Computed values

ordered Sn0.5Ge0.5Sb2Se4 in Cm, two-dimensional crystal, 1-layer by HSE06@PBE (remark: doubtful: the step to a band edge, which was taken from another method's bands, may not hold here) => electron affinity χ 4.66 eV
nickel monosilicide, (100)-oriented film, ~8 Å thick by LDA => work function Φ 4.89 eV
FeRu in P4/mmm, (1 1 0)-oriented surface, film 7.3 angstroms in thickness by PBE (remark: doubtful: it includes the strain energy of another functional's geometry) => surface energy γ 3.07 J m-2
magnesium thioaluminate in Pnma, neutral Al antisite on the Mg site, 28-atom supercell, referenced to the pure elements by PBEsol+D3(BJ) (remark: doubtful: it includes the strain energy of another functional's geometry) => defect formation enthalpy ΔHf 2.37 eV
perovskite KMgF3 in Pm-3m, neutral F vacancy, 40-atom cell, from the pure elements by AM05 (remark: doubtful: it includes the strain energy of another functional's geometry) => defect formation enthalpy ΔHf 7.43 eV
4H-silicon carbide in P6_3mc, (10-10)-oriented surface, 5.4 Å thick hydrogen-passivated film by HSE06@PBE => valence band maximum below the vacuum level 5.73 eV
Ru2Co5Ge2Si2 in P3m1, Al substituting for Co (next to 3 Co, 4 Ge, 3 Ru and 1 Si), 6.67% Al by PBEsol => cell length a 3.954 angstrom, c-axis lattice parameter 10.12 angstrom, average nearest-neighbor distance at the 11-coordinate dopant site 2.543 angstrom, change in average atomic volume 1.043 %
tetragonal cuprous iodide by r2SCAN+D3(BJ) => V/N 26.0 Å³/atom [measured: CuI (F-43m): volume 29.08 Å³/atom (diffraction)]
YIn2N3 in Immm, (0 0 1)-oriented surface, film 10.0 angstroms in thickness by PBE => work function Φ 4.88 eV
β-silicon nitride, (0001)-oriented surface, film 4.4 angstroms in thickness by revPBE => calculated smallest valence-to-conduction band gap at the same k-point 1.330 eV [measured: bulk Si3N4 (Fd-3m): band gap 4.85 eV (powder, soft X-ray emission and absorption)]
In6P4SbAs in Cm by PET-MAD-S 1.6+D3(BJ) (machine-learned potential) => formation energy -0.32 eV atom⁻¹
Pd6GeSi2 in P3, Bi substituting for Si (site 1 of 2), 1 in 6 by revPBE (remark: doubtful: it includes the strain energy of another functional's geometry) => substitution energy E_sub 1.80 eV